ordered In0.75Al0.25P (R3m) by optB88-vdW → theoretical band gap Eg 0.72 eV; vs measured: In0.75Al0.25P (alloy, P63mc): band gap 2.05 eV (nanostructure, 300 K, cathodoluminescence)